rev-vdW-DF2 run on MnSeO4 [Pnma] (remark: not the ground state) finished: largest local magnetic moment (spin contribution) = 4.418 Bohr magnetons [experimental value: ordered moment = 5 μB (CuSO4 type, for Mn, neutron diffraction)]
revPBE run on FeNi₃ [C2/m], +1% equibiaxial strain in (001), other strain components zero finished: mean density of states in a window of roughly ±0.2 eV centred on EF = 1.278 states/eV per atom, mean magnitude of the group velocity on the Fermi surface = 2.465 10⁵ m/s, spin polarization near EF = -74.36 %, largest local magnetic moment (spin contribution) = 2.886 Bohr magnetons, energy relative to the unstrained structure = 2.413 meV per atom, mean biaxial stress (tension positive) = 3.739 GPa [experimental value: unstrained FeNi3 (Cu3Au type (L1_2), Pm-3m): ordered moment = 2.97 μB (for Fe, 298 K, neutron diffraction and magnetization)]
PBEsol+SOC run on AlCuIr [P3m1], under 9 GPa finished: mean density of states in a window of roughly ±0.2 eV centred on EF = 0.485 states/eV per atom, mean magnitude of the group velocity on the Fermi surface = 4.960 10⁵ m/s
PBE run on ZnTe [F-43m], +2% biaxial strain in the (111) plane (remark: without LO-TO splitting) finished: highest optical phonon frequency at Γ = 166 cm^-1 [experimental value: unstrained ZnTe (F-43m): highest zone-centre phonon = 176.8 cm⁻¹ (inelastic neutron scattering at room temperature)]
PET-OMat-S (machine-learned potential) run on Ni₆CoMn [R3̄m] (remark: without LO-TO splitting) finished: highest optical phonon frequency at Γ = 255 cm^-1
r2SCAN+rVV10 run on ZrSn₂Se₃Te₃ [P3m1] (remark: doubtful: it includes the strain energy of another functional's geometry) finished: formation enthalpy = -0.60 eV atom⁻¹
r2SCAN+rVV10 run on ReZrS₂Te₂ [P6̄m2], under 1.5 GPa finished: atomic volume = 22.2 Å³/atom
PBEsol run on Ta₂HfC₃ [Immm], under biaxial strain of +0.75% in the (001) plane finished: atomic volume = 11.4 Å³/atom